Simulation summary

monoclinic O2Zr, (010) slab, 10.5-Å-thick slab / revTPSS / electron affinity χ 1.34 eV; vs experiment: O2Zr (phase not stated): electron affinity 2.4 eV
FePd (P-6m2) / MACE-MPA-0 (machine-learned potential) / cell volume per atom 14.1 Å3/atom
CuO3Sr2 (Immm), neutral V(Sr) defect, cell size N_atoms = 30 / PBE / mean outward relaxation of the nearest neighbours around the defect 0.181 Å / largest displacement magnitude among host-lattice atoms 0.204 Å
I8Mg3Zn (P-3m1) / rev-vdW-DF2 / calculated density 4.746 g cm⁻³ / average nearest-neighbor distance 2.897 Å / a-axis length 8.266 Å / cell length c 6.821 Å / mean interatomic distance between magnesium and its 6 nearest neighbouring atoms 2.922 Å / mean interatomic distance between zinc and its 6 nearest neighbouring atoms 2.879 Å
delta-MoN (P63mc), neutral Mo vacancy (site 2 of 2), 32-atom cell, N-rich / PBEsol / defect formation energy 0.13 eV
stishovite (SiO2) (P42/mnm), (100) surface, 10.5 Å film / r²SCAN / surface energy σ 1.38 J m-2; vs experiment: SiO2 (phase not stated): mean surface energy 0.307 J/m² (silica)
zincblende GeSi, (110) slab, 21.8 Å thick hydrogen-passivated film / r²SCAN / electron affinity χ 3.54 eV
Al3InO6 (R3), Pb(In) defect, substitution level 1/4 / LDA / computed maximum gap around the Fermi energy 1.765 eV / computed occupied-unoccupied gap 0.000 eV
As2O8Sr3 (R-3m), neutral V(O) defect (2-fold site), 52-atom supercell, elemental reference states / PBE / defect formation energy 2.59 eV
Ge7Si (Amm2), neutral V(Ge) defect (site 2 of 5), 32-atom simulation cell, Ge-rich chemical potentials / LAK (remark: doubtful: it includes the strain energy of another functional's geometry) / defect formation energy 2.83 eV
Mg2ZnO3 (Immm), (001) surface, 13.6 Å film / PBEsol / electron affinity χ 3.03 eV
GeSnSi4N8 (Pm) / WC (remark: doubtful: it includes the strain energy of another functional's geometry) / mixing energy relative to GeSi5N8 and GeSn5N8 in the Pm structure 90.97 meV per atom
YSc2In3N6 (C2/m), (100) surface, 9.8 Å film / MACE-MPA-0+D3(BJ) (machine-learned potential) / surface energy σ 2.39 J m-2
NiGa2Se4 (I-42m) / PBE / net magnetic moment μ 0.27 μB/atom
Ge2N4Si (Imma) / PBEsol / cell volume per atom 9.4 Å3/atom
Zn4SSeTe2 (Cm), (010) surface, 4.2 Å film / PBE / electron affinity χ 3.18 eV
MoN2W (P3m1), Nb(W) defect (site 2 of 2), substitution level 1/8 / PET-OMAD-S (machine-learned potential) / substitutional energy -1.62 eV
Al4As5Ga (I-4) / r²SCAN (remark: doubtful: it includes the strain energy of another functional's geometry) / formation energy from the elements -0.60 eV/atom
In2AsSb (P3m1) / PBEsol / cell volume per atom 31.4 Å3/atom
2H-S2Sn, In(Sn) defect, substitution level 1/9 / r2SCAN+rVV10 (remark: doubtful: it includes the strain energy of another functional's geometry) / substitutional energy 0.82 eV
CTa (I4/mmm), F(C) defect, -2% biaxial strain in the (001) plane, 1/16 doping / PBE / a-axis length 3.103 Å / cell length c 4.551 Å / average distance from the dopant site to its 6 nearest neighbors 2.426 Å / ΔV_atom/V_atom 1.044 %
Al2InN3 (Cm), neutral V(In) defect (site 2 of 2), cell size N_atoms = 36 / vdW-DF-cx / total magnetization of the cell 3 μB / max. atomic spin moment ms 0.630 μB
AuNiSn8 (C222), (010) slab, 17.5-Å-thick slab / LDA / computed E_gap 0.00 eV
GaIn2P3 (P3m1), Ge(P) defect (next to 4 In), with 8.33% germanium / r²SCAN / a-axis length 4.063 Å / cell length c 10.11 Å / average distance from the dopant site to its 4 nearest neighbors 2.581 Å / ΔV_atom/V_atom 0.835 %
TiWSn4 (Fdd2) / revTPSS / computed E_gap 0.00 eV
Mg2Cd2ZnHgTe6 (C2) / LDA+U / hole effective mass mh* harmonically averaged over directions 0.208 mₑ
LuN2Y (P4/mmm), (110) slab, 4.7-Å-thick slab / PBE / IP 2.77 eV
hexagonal La2O3 (P-3m1), (0001) slab, 18.1-Å-thick slab / PBEsol / average nearest-neighbor distance 2.413 Å / separation of the film's two opposite outermost atomic planes 16.24 Å / shortest nearest-neighbor distance 2.333 Å
Re2B (I4/mcm), Cr substituting for Re, 1 in 16 / r²SCAN (remark: doubtful: it includes the strain energy of another functional's geometry) / substitutional energy -0.35 eV
HfSn (P213) / PET-MAD-S 1.6 (machine-learned potential) / cell volume per atom 22.3 Å3/atom; vs experiment: volume 21.88 Å³/atom (diffraction)
Cl6Li2Re (R-3), 2D slab, 1 ML / LDA (remark: doubtful: it includes the strain energy of another functional's geometry) / formation energy from the elements -1.41 eV/atom
Al2In2N6ScY (C2) / PBE / mean interatomic distance between scandium and its 6 nearest neighbouring atoms 2.266 Å / mean interatomic distance between yttrium and its 6 nearest neighbouring atoms 2.352 Å